[DFT-LDA] MgCdS2 (space group R3m), at 1.5 GPa: calculated direct band gap = 2.037 eV
[hybrid DFT (HSE06)] ScAuO2 (space group R-3m), +3% equibiaxial strain in (0001), other strain components zero: calculated direct band gap = 3.205 eV
[hybrid DFT (HSE06)] ordered CaSn0.5Ge0.5Se2 (space group P2/m), biaxial ε_∥ = -1.5%, (001) plane: calculated direct band gap = 1.555 eV, energy relative to the unstrained structure = 3.258 meV/atom, mean biaxial stress (tension positive) = -1.361 GPa
[HSEsol] Sc2Te2O6ClF (space group Pm): calculated direct band gap = 4.729 eV
[HSE06+D3(BJ)] HfZrTiS6 (space group P3m1), ε = +1.5% along [11-20], all other strain components zero: calculated direct band gap = 1.019 eV, energy relative to the unstrained structure = 2.194 meV/atom, stress along the uniaxial loading direction (positive for tension) = 2.296 GPa
[GW (G0W0@r2SCAN)] Cu2AlBSe4 (space group I-4), ε = +3% along [001], all other strain components zero: calculated direct band gap = 2.067 eV
[RS-DDH] ScAl2N3 (space group I-4m2): calculated direct band gap = 3.884 eV
[HISS] ordered In0.5Ga0.5S0.75Se0.25 (space group Cm), biaxial ε_∥ = +2%, (100) plane: calculated direct band gap = 1.788 eV
[HSE12] NaIrS2 (space group P-3m1): calculated direct band gap = 2.813 eV
[DFT (r2SCAN)] ordered Ge0.25Si0.75 (space group Cm): calculated direct band gap = 1.078 eV
[M06-SX] ordered PbZnS0.5Te1.5 (space group Pm): calculated direct band gap = 1.166 eV
[hybrid DFT (HSE06)] CN (space group Pnnm), biaxial ε_∥ = +2.4%, (010) plane (remark: doubtful: the cell may not be fully relaxed): calculated direct band gap = 5.379 eV
[DFT-LDA] rhombohedral barium titanate (space group R3m): calculated direct band gap = 2.352 eV [measured: BaTiO3 (tetragonal, P4mm): smallest direct gap = 3.05 eV (single crystal, 298 K, from k^2 extrapolation, optical absorption edge)]
[M08-HX] GaAl2P2As (space group I-4m2), uniaxial strain ε = +1.5% along [110]: calculated direct band gap = 4.564 eV
[GFN1-xTB (tight binding)] titanium disulfide (space group P4_2/mnm) (remark: doubtful: it relaxed to a cell whose proportions differ from the given one's by over 8%): calculated direct band gap = 0.186 eV
[DFT (PBEsol)] Ga2AlP2Sb (space group Imm2): calculated direct band gap = 0.782 eV
[TPSSh] RbLiCdS2 (space group P3m1), at the lattice parameters of CsLiCdS2: calculated direct band gap = 2.366 eV
[SOGGA] Zn6Se5O (space group Pm) (remark: doubtful: the gap is so narrow that the bands may be crossed or inverted): calculated direct band gap = 0.090 eV
[M06] YPdP (space group F-43m): calculated direct band gap = 2.125 eV
[GW (G0W0@r2SCAN)] Li2YAlSeS3 (space group Pm): calculated direct band gap = 3.176 eV
[hybrid DFT (HSE06)] ordered Hg0.2Cd0.6Zn0.2Te (space group R3m): calculated direct band gap = 1.043 eV
[DFT-LDA] SrMgTe2 (space group R-3m): calculated direct band gap = 2.163 eV
[r2SCAN50] ordered Ga0.75Al0.25P0.5As0.5 (space group P3m1), ε = +2.4% along [1-100], all other strain components zero: calculated direct band gap = 3.841 eV
[DFT (PBEsol)] ordered Sc0.2Ga0.4Al0.4N (space group R3m): calculated direct band gap = 2.562 eV
[PBEsol0] SnS2 (space group R-3m), +1.5% uniaxial strain along [1-100]: calculated direct band gap = 3.088 eV [measured: unstrained SnS2 (P-3m1): smallest direct gap = 2.88 eV (optical measurement)]
[hybrid DFT (HSE06)] BaSr4N2Se2 (space group C2/m): calculated direct band gap = 1.762 eV, hole effective mass m_h* harmonically averaged over directions = 1.427 mₑ, Voigt–Reuss–Hill shear modulus = 20.55 GPa, Young's modulus E in the Hill approximation = 53.56 GPa, VRH Poisson's ratio = 0.303, polycrystalline longitudinal sound velocity = 3.999 km/s
[HISS] Zn2SnTe2Se2 (space group P2), at p = 6 GPa: calculated direct band gap = 0.816 eV
[MN12-SX] Al3PAs2 (space group Imm2), at p = 8 GPa: calculated direct band gap = 2.250 eV
[hybrid DFT (HSE06)] BeZn5S3Te3 (space group P3m1): calculated direct band gap = 1.269 eV
[mBJ] ordered Sn0.125Ge0.75Si0.125 (space group I-4), biaxial ε_∥ = +2%, (001) plane: calculated direct band gap = 0.477 eV
[DD-RSH-CAM+SOC] Ba4MgSe5 (space group R-3m): calculated direct band gap = 3.394 eV
[MS2] Na2BaS2 (space group P-3m1): calculated direct band gap = 3.529 eV